Computed values

Within r²SCAN, neutral V<sub>Y</sub> in YSc<sub>3</sub>Al<sub>2</sub>N<sub>6</sub> (P-3m1) (48 atoms/cell) (remark: doubtful: the moment doesn't fit the electron count, so bands are partly filled on this k-mesh) is found to have a M<sub>tot</sub> per cell of 2.172 Bohr magnetons and a largest local magnetic moment (spin contribution) of 0.192 Bohr magnetons.
Within HLE16, Br<sub>S</sub> (site 7 of 8) in MgZn<sub>3</sub>S<sub>4</sub> (P3m1) (1/24 substitution) (remark: doubtful: the moment doesn't fit the electron count, so bands are partly filled on this k-mesh) is found to have a computed largest eigenvalue gap in the neighborhood of the Fermi level of 3.239 eV and a computed energy separation between the highest filled and lowest empty states of 0.000 eV. When Zn0.75Mg0.25S (alloy, P63mc) is measured, the band gap is 3.95 eV (film, 300 K, optical transmission).
Within vdW-DF3-opt1, Li<sub>4</sub>Pb<sub>2</sub>SnGeS<sub>4</sub>Se<sub>4</sub> (P2) (remark: doubtful: it includes the strain energy of another functional's geometry) is found to have a formation enthalpy of -0.84 eV/atom.
Within vdW-DF-cx, a neutral S vacancy (next to 6 Pb) in SnPbS2 (Pmmm) (24-atom cell, from the pure elements) (remark: doubtful: it includes the strain energy of another functional's geometry) is found to have a defect formation enthalpy ΔH<sub>f</sub> of 2.47 eV.
Zn<sub>Ca</sub> in Li<sub>2</sub>CaMgCl<sub>6</sub> (R3) (1/4 substitution) was studied in SevenNet-0 (machine-learned potential), where its substitution energy equals 4.17 eV.
Within BEEF-vdW, the (100) surface plane of PdAuAg (C2) (thickness t = 6.9 Å) is found to have a workfunction of 5.16 eV.
Within r²SCAN, the (100) surface plane of RuGeSi (P4/nmm) (thickness t = 10.2 Å) is found to have a ⟨d<sub>NN</sub>⟩ of 2.394 Å, a slab thickness between the outermost nuclei of 8.847 Å and a minimum nearest-neighbour distance of 2.311 Å.
A two-dimensional structure of Si<sub>2</sub>Te<sub>2</sub>I (P-1) (2 monolayers) was studied in HSE12, where its EA equals 3.14 eV.
Within GGA-PBEsol, a neutral Ni-on-Cr antisite in CrNiGe (Cmcm) (24-atom cell, from the pure elements) is found to have a defect formation enthalpy ΔH<sub>f</sub> of -0.33 eV.
Within r²SCAN, Mo<sub>Mn</sub> in Mn<sub>2</sub>Ga<sub>5</sub> (P4/mbm) (1/12 substitution) is found to have an electronic density of states near the Fermi level (within about 0.4 eV) of 0.354 states/eV per atom, a spin polarization around the Fermi energy of 8.22 %, a M<sub>tot</sub> per cell of 29.21 Bohr magnetons and a largest local magnetic moment (spin contribution) of 3.085 Bohr magnetons.
Within DFT-LDA, Au3Cu (I4/mmm) (remark: doubtful: it includes the strain energy of another functional's geometry) is found to have a formation enthalpy of 0.02 eV/atom. When Au3Cu (phase not stated) is measured, the formation enthalpy is -16.1 kJ/mol, or -0.0417 eV/atom (298 K).
Pd<sub>Co</sub> in RuFeCoGa (F-43m) (1/8 substitution) was studied in GGA-PBEsol, where its electronic density of states near the Fermi level (within about 0.4 eV) equals 0.716 states/eV per atom, its spin polarization around the Fermi energy equals 16.92 % and its largest local magnetic moment (spin contribution) equals 2.861 Bohr magnetons.
Within mTASK, RbCrC<sub>2</sub>O<sub>6</sub> (R-3) is found to have a largest local magnetic moment (spin contribution) of 3.129 Bohr magnetons.
Within r²SCAN, the (100) surface plane of CoPd<sub>5</sub> (Cmmm) (thickness t = 7.6 Å) is found to have a magnetization M of 0.65 μ_B/atom.
Neutral V<sub>Se</sub> (next to 3 Mo) in NbMoS<sub>2</sub>Se<sub>2</sub> (Imm2) (24 atoms/cell) was studied in DFT-LDA, where its electronic density of states near the Fermi level (within about 0.4 eV) equals 0.516 states/eV per atom.
Within DFT-LDA, the (001) surface plane of MgPd<sub>2</sub> (Pnma) (thickness t = 12.2 Å) is found to have a computed energy band gap of 0.00 eV.
The (10-10) surface of Sc2RuAl3 (P63/mmc) (9.1 Å film) was studied in r2SCAN+SOC, where its workfunction equals 3.60 eV.
Within r²SCAN, the (010) surface plane of GaAlBAs<sub>3</sub> (Cm) (thickness t = 9.4 Å) is found to have a surface energy σ of 0.74 J/m2.
Zr<sub>2</sub>Ni<sub>4</sub>ZnAl (P-3m1) was studied in MS-B86bl, where its electronic density of states near the Fermi level (within about 0.2 eV) equals 0.683 states/eV per atom.
Cd substituting for In in YScInAl (P4mm) (1 in 8) was studied in HSE, where its substitution energy equals 0.10 eV.
Within r²SCAN, neutral V<sub>Pd</sub> in PdAu<sub>5</sub>In<sub>2</sub> (Pbam) (32 atoms/cell) is found to have a mean radial shift ⟨Δr⟩ of the defect's first neighbours (negative if inward) of -0.040 Å and a largest displacement magnitude among host-lattice atoms of 0.098 Å.
Within GGA-PBEsol, Ca<sub>2</sub>Cr<sub>3</sub>O<sub>8</sub> (C2/m) is found to have a minimum nearest-neighbour distance of 1.846 Å.
Ga<sub>In</sub> in InAl<sub>3</sub>BAs<sub>5</sub> (R3m) (1/4 substitution) was studied in DFT-LDA, where its computed energy separation between the highest filled and lowest empty states equals 0.000 eV.
Within PET-OMAD-S (machine-learned potential), the (11-20) surface plane of kotulskite (palladium monotelluride) (P6<sub>3</sub>/mmc) (thickness t = 10.4 Å) is found to have a surface energy σ of 0.64 J/m2.
HfScZr<sub>6</sub>Sb<sub>4</sub>P<sub>4</sub> (Cm) was studied in PET-OMAD-S (machine-learned potential), where its speed of sound (shear waves, polycrystal) equals 3.104 km s⁻¹ and its Θ<sub>D</sub> (elastic) equals 374.7 K.
Within PET-MAD-S 1.6 (machine-learned potential), Bi3SbSi6S18 (P3) (remark: doubtful: the cell and its end members may not have kept one structure) is found to have a formation energy referenced to the P63/m phases of Bi<sub>2</sub>Si<sub>3</sub>S<sub>9</sub> and Sb<sub>2</sub>Si<sub>3</sub>S<sub>9</sub> of 1.110 meV/atom.
Within TASK, Hf<sub>3</sub>Sn<sub>2</sub>S<sub>7</sub>Se<sub>3</sub> (P3m1) is found to have a computed largest eigenvalue gap in the neighborhood of the Fermi level of 1.242 eV and a computed energy separation between the highest filled and lowest empty states of 1.242 eV.
A two-dimensional structure of WSTe was studied in r²SCAN, where its EA equals 3.82 eV.
The (110) surface plane of V<sub>3</sub>Au<sub>2</sub> (I4/mmm) (thickness t = 4.3 Å) was studied in HSE, where its computed energy band gap equals 0.00 eV.
Within HSE, the (311) surface of K2Pt (Fm-3m) (11.3 Å film) is found to have a computed E<sub>g</sub>^dir of 1.475 eV.
Neutral V<sub>Se</sub> (site 2 of 2) in Pt<sub>3</sub>S<sub>2</sub>Se<sub>2</sub>Te<sub>2</sub> (Cm) (36-atom supercell, elemental reference states) was studied in r2SCAN+D3(BJ), where its defect formation enthalpy ΔH<sub>f</sub> equals 1.93 eV.
LaPtAuGa<sub>2</sub> (P4/nmm) was studied in PET-OMAD-S (machine-learned potential) (remark: without LO-TO splitting), where its highest phonon wavenumber at q = 0 (without LO–TO splitting) equals 211 cm-1.